DFT results

DFT-HSE06 run on farringtonite Mg3(PO4)2 (space group P21/c) finished: energy of formation = -2.75 eV/atom; vs experiment: formation enthalpy -3780 kJ/mol (powder, 298 K, tabulated thermochemical value)
DFT-r2SCAN run on rock-salt AgCl (space group Fm-3m) finished: isotropic shear modulus = 8.37 GPa, isotropic Young's modulus = 23.8 GPa, isotropic Poisson's ratio = 0.421, elastic constant C11 = 70.1 GPa, elastic constant C12 = 40.7 GPa, elastic constant C13 = 40.7 GPa; vs experiment: shear modulus 7.94 GPa (rock salt, 295 K, Hill average of single-crystal elastic constants, ultrasonic pulse), Young's modulus 19.98 GPa (face centered cubic), Poisson's ratio 0.415 (rock salt, 293 K, Hill average of single-crystal constants, ultrasonic pulse), C11 60.1 GPa (NaCl type, single crystal, 298 K), C12 36.1 GPa (cubic, single crystal, 298 K)
PBE+D3 run on MoSi2-type Al2Os finished: volume = 13.7 Å³/atom
MS2 run on pyrophanite (TiMnO3) (space group #148) finished: calculated least direct gap = 1.79 eV